Computed values

crystal, symmetry, method, volume [Å³/atom], experimental value
KCrO2, R-3m, DFT-r2SCAN, 11.9, volume = 11.97 Å³/atom (diffraction)
CsFeBr4, P-1, r2SCAN+rVV10, 34.5, "CsFeBr4 (Pnma): volume = 36.72 Å³/atom (299 K, diffraction)"
Y2RuTe2, I-42d, r2SCAN+rVV10, 25.8, -
Rb3As7, P-1, r2SCAN+rVV10, 34.4, Rb3As7 (P21/c): volume = 33.38 Å³/atom (diffraction)
Sb2O5, C2/c, DFT-r2SCAN, 11.5, volume = 11.37 Å³/atom (diffraction)
Y2ZnGe2, P4/mbm, DFT-PBEsol, 20.5, -
AgCdBS3, C2221, r2SCANh, 18.9, -
KH3F4, R-3c, DFT-r2SCAN, 11.5, volume = 11.86 Å³/atom (diffraction)
alpha-cristobalite SiO2, P41212, DFT-PBE, 15.3, "volume = 14.36 Å³/atom (301 K, diffraction)"
TiNbGaC, R-3m, DFT-r2SCAN, 14.0, -
NaNi2AlO6, P2/m, r2SCAN+rVV10, 10.7, -
HT-CuCN, -, DFT-r2SCAN, 16.3, -
Lu2Se3, Fddd, DFT-r2SCAN, 27.1, -
Mg3Au, P63/mmc, DFT-r2SCAN, 20.0, volume = 19.72 Å³/atom (diffraction)
alpha-SnS, -, optB86b-vdW, 24.4, volume = 24.54 Å³/atom (diffraction)
ZnBe2MoN4, P21, DFT-r2SCAN, 9.8, -
K6Ni5F24, R-3m, r2SCAN+U, 13.9, -
NaCl3, Cmcm, DFT-r2SCAN, 26.5, -
MgBeSi, P63/mmc, DFT-r2SCAN, 15.5, -
KBiCrOsO6, R3, r2SCAN+U, 12.1, -
ScHf2NbAu2, P4/mmm, DFT-r2SCAN, 19.6, -
LaCoC, P42/mmc, DFT-PBE, 17.4, -
TlBiSe2, R-3m, r2SCAN+rVV10, 29.5, -
NaMgSb, F-43m, r2SCAN+rVV10, 27.5, NaMgSb (P4/nmm): volume = 27.57 Å³/atom (diffraction)
GeVO4, I41md, DFT-r2SCAN, 9.6, -
BaCaCl4, P21/c, r2SCAN+rVV10, 25.8, -
V4MnRu4Sn, R-3m, DFT-r2SCAN, 14.0, -
Tl2Cr2O7, I41/a, r2SCAN+U, 11.3, Tl2Cr2O7 (P-1): volume = 16.72 Å³/atom (diffraction)
RbMgAuSe2, Cmme, DFT-r2SCAN, 28.6, -
K3Ba2CaBi3, Imm2, DFT-PBE, 46.9, -
C2N3Cl3, Cmc21, r2SCAN+D4, 18.2, -
Mg2ScO2(BO3), Cm, DFT-r2SCAN, 10.1, -